| Compound | Space group | Theory | Remark | Average volume per atom [A^3/atom] | experiment |
|---|---|---|---|---|---|
| Nb<sub>4</sub>CoAs | P4/mcc | GGA-PBEsol | - | 16 | - |
| BaMgBiH | P4/nmm | HSE | - | 27 | - |
| RuRh<sub>2</sub>Pt<sub>6</sub> | C2/m | GGA-PBEsol | - | 14 | - |
| Sr5SnS6 | C2/m | PET-MAD-S 1.6 (machine-learned potential) | - | 27 | - |
| TaOsSb | F-43m | r²SCAN | - | 20 | - |
| SrLa2CuAg5 | Amm2 | GGA-PBEsol | - | 24 | - |
| Hf<sub>4</sub>Ta<sub>4</sub>TeSe<sub>3</sub> | I4mm | rVV10 | - | 22 | - |
| TiAu2Zn2 | Cmcm | r²SCAN | - | 16 | - |
| TiO<sub>2</sub> | Pnma | Buckingham (force field) | doubtful: it relaxed to a cell whose proportions differ from the given one's by over 8% | 17 | TiO2 (P42/mnm): volume = 10.41 Å³/atom (diffraction) |
| HfTiIrAl<sub>8</sub> | I4/mmm | r²SCAN | - | 16 | - |
| HfAuIn | P-6m2 | r2SCAN+rVV10 | - | 20 | - |
| In<sub>2</sub>GaAl<sub>2</sub>As<sub>5</sub> | C2/m | GGA-PBEsol | - | 20 | - |
| Sc<sub>3</sub>BiTe<sub>2</sub> | Immm | GGA-PBEsol | - | 25 | - |
| Zr<sub>3</sub>Fe<sub>2</sub>Au | P4/mmm | EAM (force field) | - | 18 | - |
| spinel CdAl<sub>2</sub>O<sub>4</sub> | - | TM | - | 11 | - |
| Sn<sub>6</sub>CuAg<sub>5</sub> | R-3 | r²SCAN | - | 22 | - |
| Cr<sub>6</sub>FeCoB<sub>4</sub> | Amm2 | GGA-PBEsol | - | 9 | - |
| Cu<sub>2</sub>Ga<sub>4</sub>P<sub>2</sub>Se<sub>3</sub>S | C2 | r2SCAN+D3(BJ)-ATM | - | 20 | - |
| TiSiO<sub>4</sub> | P-42<sub>1</sub>m | rigid-ion Morse (force field) | - | 9 | - |
| WMoSTe<sub>3</sub> | P2<sub>1</sub>/m | r2SCAN+rVV10 | - | 24 | - |
| Ti<sub>2</sub>NiAl | I4/mmm | r²SCAN | - | 15 | - |
| hR6-CaSi<sub>2</sub> | - | MACE-MPA-0 (machine-learned potential) | - | 22 | CaSi2 (P-3m1): volume = 22.25 Å³/atom (diffraction) |
| W<sub>6</sub>PdIr | Pm-3 | PET-OMat-S (machine-learned potential) | - | 16 | - |
| Be2GeSiAsP3 | P1 | r²SCAN | - | 18 | - |
| Be<sub>2</sub>In<sub>4</sub>SiGeN<sub>8</sub> | Amm2 | HSE | - | 12 | - |
| Zr2AlSi2 | Immm | r²SCAN | - | 17 | - |
| zincblende ZnS | F-43m | PBEsol+D3(BJ) | - | 19 | volume = 19.78 Å³/atom (diffraction) |
| NaGaO2 | I-42d | r²SCAN | - | 13 | NaGaO2 (Pna21): volume = 13.12 Å³/atom (diffraction) |
| BaAg<sub>2</sub>GeS<sub>4</sub> | I-42m | r²SCAN | - | 24 | volume = 23.36 Å³/atom (diffraction) |
| ordered Ni<sub>5</sub>Al<sub>0.5</sub>In<sub>2.5</sub> | Immm | MACE-MPA-0 (machine-learned potential) | - | 14 | - |
| Y4CoAg | C2/c | GGA-PBEsol | - | 25 | - |
| SrCuP | P-6m2 | PET-OMat-S (machine-learned potential) | - | 21 | - |